DFT results

[DFT-HSE06] CuAu-type copper gallium ditelluride: calculated band gap = 0.68 eV; vs lab value: CuGaTe2 (chalcopyrite, I-42d): band gap = 1.23 eV
[DFT-r2SCAN] LaZn2SbAs (space group P4/nmm): density = 6.808 g/cm³, mean distance to the nearest neighbour = 2.726 Å, lattice constant a = 4.921 Å, lattice constant c = 9.393 Å, mean distance from the Zn site to its first shell of neighbours = 2.668 Å
[BEEF-vdW] Ni2PdPtSi4 (space group P1, No. 1), P1 configuration, 67% heteroatomic pairs: density of states within about 0.4 eV of the Fermi level = 0.311 states/eV per atom
[DFT-r2SCAN] bcc elemental antimony, at 2 GPa: volume = 26.1 Å³ per atom; vs lab value: Sb (R-3m) at ambient pressure: volume = 29.99 Å³/atom (78 K, diffraction)
[DFT-PBEsol] Co3Mn2Ni3Pt4 (space group P2/m, No. 10), biaxially strained by +1.5% in the (001) plane: lattice constant a = 5.330 Å, lattice constant b = 2.692 Å, lattice constant c = 10.86 Å, density = 13.67 g/cm³, mean distance to the nearest neighbour = 2.559 Å, shortest distance from Ni to its first shell of neighbours = 2.541 Å
[r2SCAN+D3(BJ)] Al3AsBP3 (space group P3m1, No. 156): volume = 18.8 Å³ per atom
[DFT-r2SCAN] cubic perovskite strontium nickelate: formation energy = -1.74 eV per atom
[DFT-HSE06] AlAsNSb (space group P3m1, No. 156) (remark: doubtful: it includes the strain energy of another functional's geometry): formation energy = 0.45 eV per atom
[r2SCAN+rVV10] La2HfRh4Ge3 (space group P-4m2), +2% biaxial strain in the (100) plane: density of states within about 0.2 eV of the Fermi level = 0.505 states/eV per atom
[DFT (LDA)] C10H22MgN4O16P4 (space group P-1, No. 2), at 4 GPa (remark: doubtful): electron effective mass = 6.21 electron masses
[DFT-PBEsol] Co5AlCu (space group I4mm), on the lattice of Co5NiCu: mean distance to the nearest neighbour = 2.425 Å, mean distance from the Al site to its 12 nearest neighbours = 2.472 Å
[DFT-r2SCAN] bcc columbium, biaxially strained by +0.8% in the (110) plane: volume = 18.1 Å³ per atom; vs lab value: unstrained Nb (Im-3m): volume = 18.07 Å³/atom (diffraction)
[DFT-PBEsol] Y6O3N2 (space group C2/m): bulk modulus = 137 GPa
[revTPSS] WMoS3Se, sheet, -1% uniaxial strain in its plane, at right angles to a shortest lattice vector: electron effective mass = 0.42 electron masses
[HLE17] O8TiZr3 (space group I-42m, No. 121), (001) in-plane biaxial strain of +1.6%, no out-of-plane cell relaxation: hole mass (harmonic mean over directions) = 1.984 m_e
[AM05] LaN2OTa (space group Fmmm, No. 69), C2/m starting geometry: energy relative to the Fmmm structure = 0.000 meV/atom
[rVV10] C2H10BN (space group P21/c), at 3 GPa (remark: doubtful: two programs disagree under rVV10): hole mass (harmonic mean over directions) = 2.802 m_e
[vdW-DF3-opt1] Ag2Ga4In (space group C2/m, No. 12) (remark: doubtful: it includes the strain energy of another functional's geometry): formation energy = 0.06 eV per atom
[DFT-r2SCAN] Al5S4Se (space group Immm, No. 71): formation energy = -0.53 eV per atom
[DFT-PBEsol] Mg3Si2Y3Zn (space group P-62m, No. 189): volume = 21.0 Å³ per atom
[TM] O6Ta3W (space group R3, No. 146): density of states within about 0.2 eV of the Fermi level = 0.555 states/eV per atom
[SevenNet-0 (machine-learned potential)] Hf3O8V (space group P-4m2, No. 115): lowest optical phonon at the zone centre (negative if imaginary) = -125.3 cm⁻¹
[DFT-HSE06] GeSi5 (space group C222, No. 21), biaxially strained by +3% in the (001) plane: volume = 21.2 Å³ per atom
[DFT-r2SCAN] BeTe6Zn5 (space group P3m1, No. 156): formation energy = -0.53 eV per atom
[SevenNet-l3i5 (machine-learned potential)] Pd8In2SnPbSb4 (space group Cmmm): formation energy = -0.30 eV per atom
[PET-MAD-S 1.6+D3(BJ) (machine-learned potential)] Br5N2P (space group P1, No. 1) (remark: doubtful: the cell isn't fully relaxed): bulk modulus = 5 GPa
[DFT-HSE06] AlGaSb2 (space group P3m1, No. 156): calculated smallest direct gap = 0.888 eV, hole mass (harmonic mean over directions) = 0.154 m_e
[TM] BCSi2Ti6 (space group C2/m, No. 12) (remark: doubtful: it includes the strain energy of another functional's geometry): formation energy = -0.78 eV per atom
[DFT-PBEsol] BiCaSbZn (space group I4/mmm, No. 139), (100) in-plane biaxial strain of +1%, no out-of-plane cell relaxation: density of states within about 0.2 eV of the Fermi level = 0.221 states/eV per atom, energy relative to the unstrained cell = 1.362 meV/atom, mean in-plane stress, positive in tension = 0.837 GPa
[MS1] Al2GeSe (space group I-42d, No. 122), (001) in-plane biaxial strain of -2.4%, no out-of-plane cell relaxation: electron effective mass = 0.33 electron masses
[r2SCAN+D3(BJ)] C12H12Br2Cl2AuN2 (space group P-1, No. 2): volume = 12.2 Å³ per atom
[MACE-MPA-0 (machine-learned potential)] Cr3Hf2N7Ti2 (space group R3m, No. 160): lowest optical phonon at the zone centre (negative if imaginary) = 54.44 cm⁻¹